Computed values

r2SCAN+U predicts that Cu4BrCl5 in Pmmn has a volume of 21.2 Å³/atom.
r2SCAN+rVV10 predicts that Y3HfSb5 in P6_3/mcm, hexagonal has a volume of 25.7 Å³/atom.
r2SCAN predicts that Ta2SiH in I4/mcm has a volume of 12.4 Å³/atom.
r2SCAN gives Sn3W(PO4)6 in R3, rhombohedral a volume of 13.8 Å³/atom.
r2SCAN predicts that Ag4BeF6 in Cc, monoclinic has a volume of 13.6 Å³/atom.
r2SCAN predicts that Sr4CaGe3 in I4/mcm, tetragonal has a volume of 31.9 Å³/atom.
r2SCAN gives Mo3Fe8Ir in P3m1, trigonal a volume of 12.8 Å³/atom.
r2SCAN predicts that SrAg4Zn2 in I4/mmm, tetragonal has a volume of 19.2 Å³/atom.
r2SCAN predicts that V14MoIr in P4/mmm, tetragonal has a volume of 13.4 Å³/atom.
r2SCAN+rVV10 predicts that Ba2LaIn2Sb4 in C2/m, monoclinic has a volume of 34.8 Å³/atom.
Measurements on MoCl3 (C2/m) find a volume of 22.22 Å³/atom (diffraction). r2SCAN+U+rVV10 gives α-MoCl3 in C2/m, monoclinic a volume of 24.4 Å³/atom.
r2SCAN+rVV10 predicts that Ag2BiTe3 in Cmcm, orthorhombic has a volume of 27.6 Å³/atom.
r2SCAN gives MgHf2Pt9 in P4/mmm, tetragonal a volume of 15.8 Å³/atom.
r2SCAN+rVV10 gives C12H12F6N2O4Si in P21/c a volume of 9.2 Å³/atom.
r2SCAN gives Hf2TiPd2Cu2As4 in Pm, monoclinic a volume of 17.0 Å³/atom.
r2SCAN predicts that Sr2Ag2Al in Fdd2 has a volume of 27.4 Å³/atom.
r2SCAN gives LaZnAlGe2 in P3m1 a volume of 22.3 Å³/atom.
r2SCAN predicts that La3Au8Sn3 in Immm has a volume of 23.1 Å³/atom.
r2SCAN gives Hf2Zn2Sn in Cmmm, orthorhombic a volume of 18.3 Å³/atom.
r2SCAN gives Ba12Au6In in Im-3, cubic a volume of 41.0 Å³/atom.
r2SCAN gives LaCu4Ag8 in I4/mmm, tetragonal a volume of 16.9 Å³/atom.
r2SCAN predicts that BaZn2AlSi in I4mm has a volume of 21.4 Å³/atom.
r2SCAN+rVV10 predicts that C24H26N4S2 in P-1, triclinic has a volume of 9.1 Å³/atom.
r2SCAN+rVV10 predicts that C22H27Cl2NPb in C2, monoclinic has a volume of 10.0 Å³/atom.
r2SCAN+rVV10 gives (H3S)(BF4) in P-1 a volume of 10.7 Å³/atom.
r2SCAN gives TiTaSi in P-62m, hexagonal a volume of 15.6 Å³/atom.
r2SCAN predicts that Zr4Co3Cu in Pmm2, orthorhombic has a volume of 16.6 Å³/atom.
r2SCAN gives Ni3Zn2Ge in Cmmm, orthorhombic a volume of 11.8 Å³/atom.
r2SCAN+rVV10 gives C16H13Cl3N2O3S in P-1, triclinic a volume of 10.9 Å³/atom.
r2SCAN+rVV10 predicts that C18H14Cl2PdSe2 in P-1, triclinic has a volume of 11.3 Å³/atom.
r2SCAN+rVV10 gives ordered Rb1.5Na0.5PaTe3 in C2/m, monoclinic a volume of 38.5 Å³/atom.
r2SCAN gives SrY4Pd5 in P4/mmm, tetragonal a volume of 22.2 Å³/atom.